Calculated properties

PBEsol+U gives La1 V2 [#191] (remark: not the ground state; doubtful) a mean atomic volume of 19.8 A^3/atom.
rVV10 predicts that ordered InTe0.5Se0.25S0.25 [#160] has a mean atomic volume of 32.8 A^3/atom.
r²SCAN predicts that Hf3Ti3Ir2 [R32] has a mean atomic volume of 17.4 A^3/atom.
GGA-PBEsol predicts that Ag2 Cu1 Ni1 O4 [#10] (remark: doubtful) has a mean atomic volume of 11.4 A^3/atom.
r²SCAN+rVV10 predicts that F2 O6 Pt1 Se2 [#147] has a mean atomic volume of 14.3 A^3/atom.
GGA-PBEsol predicts that Hg2Al2SeTe3 [C2] has a mean atomic volume of 28.5 A^3/atom.
r²SCAN gives Zr4HfWN6 [C2/m] a mean atomic volume of 13.4 A^3/atom.
MACE-MPA-0 (machine-learned potential) predicts that Al1 N6 Sc4 Y1 [#156] has a mean atomic volume of 11.5 A^3/atom.
CHGNet 0.3.0 (machine-learned potential) predicts that ZrSi2-type hafnium digermanide (+1% uniaxial strain along [001]) has a mean atomic volume of 18.2 A^3/atom. Experiment gives unstrained HfGe2 (Cmcm) a volume of 18.03 Å³/atom (diffraction).
GGA-PBEsol gives Al1 Te6 Y3 [#148] a mean atomic volume of 30.9 A^3/atom.
rVV10 gives As2O3 [R3m] (-1% uniaxial strain along [1-100]) (remark: doubtful: it relaxed to a cell whose proportions differ from the given one's by over 8%) a mean atomic volume of 18.0 A^3/atom. Experimentally, unstrained As2O3 (P21/c) has a volume of 15.74 Å³/atom (diffraction).
WC gives ordered HfCuGe0.5Si0.5Sb [#115] a mean atomic volume of 18.1 A^3/atom.
OFR2 gives rock-salt cadmium selenide (+0.75% uniaxial strain along [001]) a mean atomic volume of 22.5 A^3/atom. When unstrained CdSe (P63mc) is measured, the volume is 28.05 Å³/atom (diffraction).
HSE gives Sr3Lu4O9 [R3] a mean atomic volume of 15.5 A^3/atom.
r²SCAN gives orthorhombic indium tungstate (+3% biaxial strain in the (001) plane) a mean atomic volume of 19.5 A^3/atom. In experiments on unstrained In2W3O12 (Pbcn), the volume is 18.38 Å³/atom (diffraction).
HSE predicts that C2 Hf1 Si1 Ti3 [#63] has a mean atomic volume of 13.2 A^3/atom.
HSE predicts that Au2 Ba2 Zn1 [#12] (+1.6% biaxial strain in the (001) plane) has a mean atomic volume of 31.7 A^3/atom.
r²SCAN predicts that Cu2 Gd1 O8 Y3 [#38] has a mean atomic volume of 12.4 A^3/atom.
MACE-MPA-0 (machine-learned potential) predicts that B1 Ga1 N2 [#156] (-2% biaxial strain in the (0001) plane) has a mean atomic volume of 8.4 A^3/atom.
HSE gives trirutile magnesium tantalate (-3% biaxial strain in the (001) plane) a mean atomic volume of 10.9 A^3/atom. Experimentally, unstrained MgTa2O6 (P42/mnm) has a volume of 11.38 Å³/atom (diffraction).
MS2 gives magnesium acetylide [#136] (+1.6% biaxial strain in the (001) plane) a mean atomic volume of 12.8 A^3/atom.
r²SCAN+rVV10 predicts that ordered Mg0.5Zn0.5SnSb2 [#82] has a mean atomic volume of 32.6 A^3/atom.
GGA-PBEsol gives Cr1 Pt3 [#59] (remark: not the ground state) a mean atomic volume of 14.3 A^3/atom. In the lab, Cr1 Pt3 (Pm-3m) shows a volume of 14.52 Å³/atom (diffraction).
r²SCAN gives RuIn3 [P42/mnm] (-0.5% uniaxial strain along [100]) a mean atomic volume of 22.5 A^3/atom.